DFT results

At the r²SCAN level, the neutral Al vacancy in monoclinic Al7Pt4Sc3 [#12] shows a change of the net moment by a vacancy of 0.00 μB. According to r2SCAN+U, trigonal Ba3Fe3Ge2NbO14 [#150] (elements: metals) has an energy of the cheapest swap of two unlike atoms of 0.38 eV. At the RPBE level, a (010) slab of orthorhombic Ti4MgN5 [#71] shows an adsorption energy of C by RPBE of 3.57 eV. According to r²SCAN, triclinic RhAg18N6Se5O18 [#1] has a formation energy of -0.06 eV per atom. According to r²SCAN, orthorhombic CoRaO2 [#63] has a formation energy of -1.96 eV per atom. At the r²SCAN level, CuPbAs [P-6m2] shows a shear modulus of 29 GPa and a Young's modulus of 76 GPa. According to the study of a defect (r2SCAN, against HSE06's band edges, with one trapped carrier's self-interaction removed), interstitial Be in weberite-type La3TaO7 [Cmcm] has a defect's formation energy in mid-gap, under the growth that favours it of -1.22 eV and an interstitial's formation energy in mid-gap, from its element of -2.18 eV. According to HSE06, triclinic Ag16Y15LuSe32 [#1] has a formation energy of -1.42 eV per atom. At the r²SCAN level, monoclinic Al4C2SeS [#4] shows a volume of 15.8 Å³ per atom. According to TASK, BaGa(BO3)F2 [P63/m] has a calculated excess of the least direct gap over the band gap in TASK of 0.45 eV. At the an optimally tuned hybrid (PBE-based, with a spin-orbit correction) level, CdAsP [I212121] shows a calculated excess of the least direct gap over the band gap, by the optimally tuned hybrid of 0.61 eV. According to the study of a molecule's splitting in DFT (r2SCAN, on a path from the gas that only a learned potential relaxed), a (10-10) slab of hexagonal Zn2Ni3La [#191] (remark: on the LaNi side of (10−10)) has a barrier to splitting gaseous H2S in r2SCAN of 0.00 eV. According to HSE06, monoclinic Ga2Si2O7 [#14] has a calculated band gap of 5.85 eV. According to r²SCAN, cubic Fe8Mn3Si5 [#221] has a magnetic moment of 0.00 μB per atom. At the r²SCAN level, the (114) surface of SrPd2Zn2 [I4/mmm] shows a work function of 3.55 eV. According to r²SCAN, an interstitial Co atom in monoclinic Ga2S3 (remark: may include the filling of a band) has a binding energy of one added Co atom of -1.59 eV. At the r²SCAN level, an interstitial O atom in orthorhombic Zr6ZnN4 [#63] shows a binding energy of one added O atom of 4.13 eV, a volume that one added O atom takes up of 6.3 Å³ and a change of the cell's net moment with one O atom added of 0.00 μB. At the an estimate of Ce³⁺'s light (r2SCAN+U ΔSCF and a learned potential's force constants) level, SrH(OH) [P21/m] shows an estimated Stokes shift of Ce³⁺ of 0.72 eV and an estimated width of each of Ce³⁺'s two emission bands at 300 K of 393 meV. According to learned potential, on a structure that it relaxed and DFT didn't, a (20-21) slab of hexagonal Rh6CaGeSb3 [#187] has an adsorption energy of CO by a learned potential, on a structure that it relaxed and DFT didn't of -2.18 eV. At the r2SCAN, without spin-orbit coupling, over all directions level, cubic Ag7AsS6 [#198] shows an electron effective mass of 0.31 electron masses. According to derived from HSE06, and from the study of doping limits (r2SCAN, against HSE06's band edges), n = 2 Ruddlesden–Popper Ti2Sr3O7 has a span between the two doping limits of 3.52 eV. According to r2SCAN+rVV10, Eu2GaSi [Amm2] has an elongation of the equilibrium shape of 1.03, a flatness of the equilibrium shape of 1.4, a share of the equilibrium shape on its main form of face of 44 %, a mean surface energy of the equilibrium shape of 0.878 J/m², a formation energy of a 5 nm particle of -0.439 eV per atom and a sphericity of the equilibrium shape of 0.88. According to HSE06, rhombohedral RuCa3LiO6 [#167] has a calculated band gap of 2.85 eV. At the r²SCAN level, a (061) slab of orthorhombic Pd5Sc2Ge3 [#36] shows a surface energy of 1.31 J/m². According to r²SCAN, orthorhombic Ca5SiO12P2 [#19] has a volume of 13.1 Å³ per atom. According to optB86b-vdW, orthorhombic CuCa2 [#62] has a density of 2.71 g/cm³, an energy above competing phases of -5 meV/atom and a states at Fermi level of 0.75 per eV per atom. According to derived from HSE06, and from the study of self-trapping (r2SCAN, with the carrier's self-interaction removed), alpha-AlLiH4 has a calculated band gap less the depth of the self-trapped hole's level of 2.83 eV. According to r²SCAN, Na3La9O3(BO3)8 [P-62m] has an electronic permittivity by r2SCAN of 3.55. According to r²SCAN, orthorhombic Al5Pd6 [#71] has a magnetic moment of 0.00 μB per atom. At the r2SCAN+rVV10 level, the (310) surface of LiSn4Se5 [I4/m] shows a surface energy of 0.36 J/m². At the r²SCAN level, an interstitial Cl atom in monoclinic Ni2GeSi [#11] (remark: sensitive to the k-mesh, with the framework broken) shows a binding energy of one added Cl atom of -3.84 eV. According to r²SCAN, quadruple perovskite Ti4Cu3CaO12 has a bulk modulus of 228 GPa. In experiments on it, the bulk modulus is 212 GPa (powder, energy-dispersive X-ray diffraction to 46 GPa at room temperature).